Computed values

VTaO5 in Cm, +1.5% strain applied along the [100] axis
functional: PET-OMAD-S (machine-learned potential)
E(ε) − E(0): 1.616 meV per atom
uniaxial stress (tension positive): 2.720 GPa

W in Im-3m, -0.5% biaxial strain in the (110) plane
functional: EAM (force field)
E(ε) − E(0): 1.409 meV per atom
mean in-plane stress σ∥ (positive = tensile): -2.956 GPa

InScSe2Te, two-dimensional (2D) nanosheet
functional: HSE06 hybrid DFT
remark: doubtful
CBM depth below vacuum: 4.52 eV

cubic PbHfO3 in Pm-3m
functional: DFT (PBEsol)
Poisson's ratio (Voigt–Reuss–Hill average): 0.278
speed of sound (longitudinal, polycrystalline): 5.531 km/s
polycrystalline shear wave velocity: 3.067 km/s
ΘD (elastic): 422.3 K

CuMnO2 in P-1, +2.4% biaxial strain in the (100) plane, other dimensions held
functional: vdW-DF-cx
hole effective mass mh* harmonically averaged over directions: 2.139 m_e
largest local magnetic moment (spin contribution): 3.536 μ_B
E(ε) − E(0): 12.87 meV per atom
mean in-plane stress σ∥ (positive = tensile): 7.326 GPa
expt.: unstrained CuMnO2 (triclinic, magnetically ordered, P-1): ordered moment = 3.05 μB (powder, for Mn, earlier neutron diffraction)

RuWCN in P-6m2, at 12 GPa
functional: DFT (PBEsol)
cell volume per atom: 9.7 Å3/atom

BaPbGe2O6 in P4/mmm
functional: DFT (PBE)
cell volume per atom: 12.2 Å3/atom

Pb4AuAg in I422
functional: DFT (PBEsol)
calculated energy band gap: 0.00 eV

ordered Ta0.75Nb0.25N in C2, strained +1.12% in shear between [010] and [100]
functional: DFT (PBEsol)
calculated minimum direct band gap: 0.728 eV

Pt2Na in Fd-3m, at the lattice parameters of NaAg2
functional: DFT (PBE)
average nearest-neighbor distance: 2.998 Å
Pt-site bond length averaged over the 6 nearest neighbours: 2.835 Å

zinc silicon nitride in P3m1
functional: r2SCAN meta-GGA
calculated minimum direct band gap: 1.182 eV

Nb2W3 in I4/mmm, at the lattice parameters of W3Mo2
functional: DFT (PBE)
density of states N(E) averaged over approximately EF ± 0.2 eV: 0.502 states/eV per atom

wurtzite ZnO in P63mc
functional: GW (G₀W₀@PBE)
calculated minimum direct band gap: 2.041 eV
expt.: band gap = 3.37 eV (wurtzite, bulk)

ZrO2 in P42/nmc, -1.2% biaxial strain in the (001) plane
functional: r2SCAN meta-GGA
calculated energy band gap: 4.80 eV
expt.: unstrained ZrO2 (tetragonal, P42/nmc): band gap = 5.8 eV

HfSe2O6 in P21/c
functional: PBEsol+U
calculated energy band gap: 4.12 eV

InSc5N6 in Cmmm, -3% biaxial strain in (001), no Poisson relaxation
functional: DFT (PBEsol)
average nearest-neighbor distance: 2.155 Å
minimum distance from Sc to its nearest neighbors: 2.114 Å
maximum distance from Sc to its first-shell neighbors: 2.249 Å